{"compound": "SnGeSi2O8", "space_group": "P2/m, monoclinic", "method": "DFT (PBE)", "calculated energy band gap [eV]": 2.47}
{"compound": "orthorhombic tridymite (SiO2)", "space_group": "C2221, orthorhombic", "system": "+2% equibiaxial strain in (001)", "method": "hybrid DFT (HSE06)", "calculated energy band gap [eV]": 7.22, "experiment": "unstrained SiO2 (hexagonal, P3121): band gap = 8.9 eV (direct)"}
{"compound": "SnZnS2", "space_group": "P4/mmm, tetragonal", "method": "DFT (PBE)", "calculated energy band gap [eV]": 0.00}
{"compound": "SnGe3S4", "space_group": "Pm", "method": "PBE0@PBE", "calculated energy band gap [eV]": 2.03, "experiment": "Ge0.75Sn0.25S (Pnma): band gap = 1.4 eV (nanostructure, diffuse reflectance)"}
{"compound": "CdSiCTe", "space_group": "P3m1, trigonal", "method": "DFT (r2SCAN)", "calculated energy band gap [eV]": 0.00}
{"compound": "Ni2Ag3", "space_group": "P-3m1, trigonal", "method": "DFT (PBE)", "calculated energy band gap [eV]": 0.00}
{"compound": "YBiIn2O6", "space_group": "P-3m1, trigonal", "system": "+3% equibiaxial strain in (0001)", "method": "mBJ", "calculated energy band gap [eV]": 2.58}
{"compound": "CdZn3SSe3", "space_group": "R3m, rhombohedral", "method": "PBE0@PBE", "calculated energy band gap [eV]": 3.02}